HSE12s gives CaZrCo2 (P4/mmm) a total magnetic moment per atom of 0.6 μB per atom.
Experiment gives NiPtF6 (R-3) a saturation moment per atom of 0.136 μB (LiSbF6 type, 4.2 K, magnetization vs 1/H). PBEsol+SOC gives NiPtF₆ (R3̄, No. 148) a total magnetic moment per atom of 0.2 μB per atom.
In experiments on LaCo2As2 (I4/mmm), the net moment is 0.176 μB/atom (with 1.98 Co atoms per formula unit, at 10 K, from the magnetisation in a field, on a polycrystal). r2SCAN-L gives LaCo2As2 (Fmmm) a total magnetic moment per atom of 0.4 μB per atom.
SCAN gives L21 TiFe₂Ge (lattice parameters set to TiFe₂Si values) a total magnetic moment per atom of 0.0 μB per atom.
LDA+U predicts that CaMnCl₆ (C2, No. 5) has a total magnetic moment per atom of 0.4 μB per atom.
TM predicts that LiFeO₆Cl (P312, No. 149) has a total magnetic moment per atom of 0.2 μB per atom.
LDA gives Fe₃GaGe₂ (Cmmm, No. 65) a total magnetic moment per atom of 0.7 μB per atom.
WC gives CoPdPt₂N (P4/mmm, No. 123) a total magnetic moment per atom of 0.4 μB per atom.
r2SCAN predicts that WNi₄ (R3̄m, No. 166) (lattice parameters set to WPd₄ values) has a total magnetic moment per atom of 0.6 μB per atom.
r2SCANh predicts that FrOsF₆ (R3̄m, No. 166) (+2% biaxial strain parallel to (101̄0)) has a total magnetic moment per atom of 0.4 μB per atom.
MN12-SX predicts that VSe (P63/mmc) (+2% uniaxial strain along [0001]) (remark: not the ground state) has a total magnetic moment per atom of 1.5 μB per atom.
HSE06 gives Pd3FeZn2 (P4/mmm) (on the lattice of Pd3FeCu2) a total magnetic moment per atom of 0.6 μB per atom.